First-principles data

formula	symmetry	system	theory	calculated bandgap energy [eV]	experiment
tetragonal zinc monoselenide	P4/nmm, #129	-	r2SCAN+D3(BJ)	1.99	ZnSe (F-43m): band gap 2.82 eV
TiO2-II	Pbcn	-	r2SCANh	3.90	TiO2 (Pbcn): band gap 3.18 eV (powder, nanostructure, valence-loss EELS and UV-VIS diffuse reflectance)
PbGe7	Amm2	-	PBE	0.00	-
monoclinic ordered Mg₀.₃₇₅Zn₀.₆₂₅O	Pm, #6	-	LDA	1.46	-
rhombohedral Li₂BiNbO₆	R3, #146	-	PBE	1.51	-
CuAu-ordered GaP₀.₅As₀.₅	P4̄m2, #115	+2% biaxial strain in the (100) plane	mBJ	1.50	unstrained GaP0.5As0.5 (alloy, F-43m): band gap 2.0 eV (300 K)
In3AlN3As	Pm	on the lattice of In3AlN3P	PBEsol	0.00	-
hexagonal Rb₅LiSe₃	P6̄2m, #189	at 2 GPa	HSE06@PBE	2.20	-
tetragonal ordered Hf₀.₂₅Zr₀.₇₅O₂	P4̄m2, #115	-1.6% uniaxial strain along [001]	HSE06@PBE	6.02	-
tetragonal ZnGeS₂	P4/nmm, #129	at 2 GPa	r2SCAN+SOC	0.00	-
rhombohedral Al₂Ga₂NP₃	R3m, #160	at 6 GPa	mBJ	0.64	-
Zn₂PBr	-	two-dimensional (2D) nanosheet, +1.5% uniaxial strain along a shortest lattice vector	r2SCAN+D3(BJ)	0.61	-
tetragonal ordered Si₂.₅Ge₀.₅C₂	I4̄m2, #119	+1.5% uniaxial strain along [001]	r2SCAN	0.00	-
monoclinic SnCO₄	Cc, #9	-	PBE	1.66	-
tetragonal Hg₃SeTe₂	I4̄m2, #119	-	r2SCAN+D4	0.00	-
tetragonal VTiCN	P4/mmm, #123	+2% uniaxial strain along [001], other dimensions held	PBEsol	0.00	-
monoclinic ordered Sn₀.₅Si₀.₅O₂	P2₁/c, #14	-2.4% biaxial strain in the (001) plane	GLLB-SC	4.83	-
breathing pyrochlore CuGaCr₄S₈	-	+2% uniaxial strain along [111]	PBE	0.00	-
AuNi2Sn	Fm-3m	-	LDA (VWN)	0.00	-
trigonal ordered Al₀.₅Ga₀.₅N	P3m1, #156	-0.5% uniaxial strain along [1-100]	PBE0@PBE	4.63	-
Pb2HfSnO6	P4/mmm	-	revTPSS	2.44	-
monoclinic ordered Ge₁.₅Si₁.₅N₄	Pm, #6	-3% biaxial strain in the (001) plane	PBEsol	3.41	-
ferroelectric sodium nitrite	-	+1.6% uniaxial strain along [010], other dimensions held	HSE06@PBE	4.44	unstrained NaNO2 (Imm2): optical gap 3.14 eV (293 K)
trigonal ordered GaTe₀.₅Se₀.₅	P3m1, #156	-1.6% uniaxial strain along [11-20]	HSE06@PBE	0.81	GaTe0.5Se0.5 (alloy, monoclinic, C2/m): band gap 1.8 eV (nanostructure, photoluminescence)
Li2TiF6	P42/mnm	-4.5% biaxial strain in the (001) plane, other dimensions held	PBEsol	4.61	-
rhombohedral ordered InP₀.₂₅As₀.₇₅	R3m, #160	-	PBEsol	0.00	-
trigonal TiTa	P3m1, #156	-	PW91	0.00	-
monoclinic FeNiP₂Cl₂	Pm, #6	at 6 GPa	r2SCAN	0.00	-
monoclinic ordered Hf₀.₅Ti₀.₅Si	P2₁/m, #11	-2.4% uniaxial strain along [001]	PBEsol	0.00	-
tetragonal potassium metaniobate	-	-	GW (G₀W₀@PBE)	2.81	-
CdTeMoO6	P-421m	-1.5% biaxial strain in the (001) plane	HSE06@PBE	4.45	unstrained CdTeMoO6 (tetragonal, P-421m): band gap 3.59 eV
TeMoO6	-	sheet	r2SCAN	0.00	-